HfSSe (P2_1/m, no. 11) by PBE+D3(BJ) -> formation energy -1.5 eV atom⁻¹
Mo2S3Se (P3m1, no. 156), neutral Se self-interstitial, 24-atom cell, from the pure elements by rev-vdW-DF2 (remark: doubtful: it includes the strain energy of another functional's geometry) -> formation energy 4.3 eV
TaNbC (P3m1, no. 156), neutral Ta-site vacancy, 27-atom cell, from the pure elements by GGA-PBEsol -> formation energy 5.2 eV
Li4Zn3CdP4 (P-43m, no. 215) by PET-OMAD-S+D3(BJ) (machine-learned potential) -> V/N 15 Å³/atom
Sn5C4Ge(11-20) (R3m, no. 160), 3.7 Å film by DFT-LDA -> CBM depth below vacuum 4.4 eV
ZrSnGeSiO8 (Pm, no. 6), substitutional N impurity at the O site (next to 2 Ge and 1 Sn), 12.5% N by r²SCAN (remark: doubtful) -> largest local spin magnetic moment μ_spin 0.627 Bohr magnetons
Sn3Hf3S6Te4Se2 (P3, no. 143) by GGA-PBE (remark: doubtful: it includes the strain energy of another functional's geometry) -> formation energy -0.7 eV atom⁻¹
InGaSe2 (P-6m2), neutral In vacancy, 32-atom cell by DFT-LDA -> calculated widest gap in the density of states around EF 0.267 eV, calculated energy gap between occupied and unoccupied states 0.000 eV
ScLuO3 (C2/m), (001) surface, 17.6 Å film by GGA-PBEsol -> CBM depth below vacuum 2.4 eV
L12 AuAg3 (Pm-3m), (111) surface, 7.0 Å film by PET-MAD-S 1.6 (machine-learned potential) -> specific surface energy 0.9 J m-2
Lu2LaYB16 (Pm, no. 6) by GGA-PBE (remark: doubtful: it includes the strain energy of another functional's geometry) -> formation energy -0.6 eV atom⁻¹
HfGeTe4 (Cmc2_1, no. 36) by GGA-PBE -> calculated widest gap in the density of states around EF 0.212 eV, calculated energy gap between occupied and unoccupied states 0.212 eV [measured: optical gap = 0.6 eV (assuming an indirect gap, at room temperature, from a Tauc plot of absorption)]
Sc2Ge2S5 (P-3m1, no. 164), freestanding sheet, 2 layers by HSE03 -> CBM depth below vacuum 4.9 eV
TiSi2TaC4 (P3m1) by GGA-PBE -> electronic DOS in a window of about ±0.4 eV centered on the Fermi energy 0.255 states/eV per atom
GeSiO4 (P2_1, no. 4) by r²SCAN -> V/N 15 Å³/atom
TiPdSi2 (Pmn2_1, no. 31), neutral Pd-on-Ti antisite defect, 32-atom cell by GGA-PBEsol -> electronic DOS in a window of about ±0.4 eV centered on the Fermi energy 0.427 states/eV per atom
WS2, substitutional Cl impurity at the S site in a sheet, 1 in 24 by GGA-PBE -> lattice constant a 3.194 angstrom, thickness between the outermost atoms 3.233 angstrom, average distance from the dopant site to its 3 nearest neighbors 2.521 angstrom, relative change in area per atom 0.496 %
Ge2SSe (Pmc2_1, no. 26), freestanding sheet, 1 layer by HSE (remark: doubtful) -> valence band maximum below the vacuum level 5.1 eV [measured: Ge2SSe (alloy, Pnma): ionisation energy = 5.6 eV (XPS)]
MoSSe (Cm, no. 8), neutral Mo-site vacancy (next to 2 S and 4 Se), 24-atom cell, from the pure elements by r²SCAN+D3(BJ) -> formation energy 5.6 eV
InAl3As4(010) (Cm, no. 8), 10.2 Å film by r²SCAN -> valence band maximum below the vacuum level 5.6 eV
BaPbZr2O6 (P4/mmm, no. 123) by GGA-PBEsol -> formation energy -3.0 eV atom⁻¹
Mg4ZnO5(100) (C2/m, no. 12), 17.2 Å film by GGA-PBE -> valence band maximum below the vacuum level 4.0 eV
delta′-Ti2N (I41/amd), Cl substituting for N, 1 in 10 by r²SCAN (remark: doubtful: it includes the strain energy of another functional's geometry) -> substitution energy E_sub 4.4 eV
CaPtGa(010) (Pnma, no. 62), 6.6 Å film by r²SCAN+SOC (remark: doubtful: it includes the strain energy of another functional's geometry) -> specific surface energy 1.1 J m-2
Sb2Te3 (R-3m, no. 166), freestanding sheet, 1 layer by PBEsol+D3(BJ) -> CBM depth below vacuum 4.2 eV
alpha-CsCl (Pm-3m), (110) surface, 8.6 Å film by revTPSS -> CBM depth below vacuum 0.8 eV
ZnTe(110), 19.7 Å film by r²SCAN -> CBM depth below vacuum 3.5 eV [measured: ZnTe (zincblende, F-43m): electron affinity = 3.53 eV (300 K)]
Si3GeSn2 (Imm2, no. 44) by PW91 -> calculated electronic band gap 0.2 eV
Bi2Sb2SeTe5 (Pm, no. 6), freestanding sheet, 1 layer by PBE+D3(BJ) (remark: doubtful) -> CBM depth below vacuum 4.4 eV
Ni (Fm-3m), (111) surface, 4.0 Å film by CHGNet 0.3.0 (machine-learned potential) -> specific surface energy 1.8 J m-2 [measured: Ni (Fm-3m): mean surface energy = 2.28 J/m² (solid-vapor surface)]
PtS (P4_2/mmc, no. 131) by GGA-PBEsol -> elastic modulus C44 28.45 GPa, polycrystalline Poisson's ratio ν (Hill average) 0.395, longitudinal sound velocity vl (polycrystalline) 4.345 km s⁻¹, transverse sound velocity vt of the polycrystalline aggregate 1.812 km s⁻¹, Debye temperature from elastic constants 231.6 K
CuBiOTe (P4/nmm), (100) surface, 8.0 Å film by r²SCAN -> calculated electronic band gap 0.2 eV [measured: bulk CuBiOTe (P4/nmm): band gap = 0.4 eV (optical measurement)]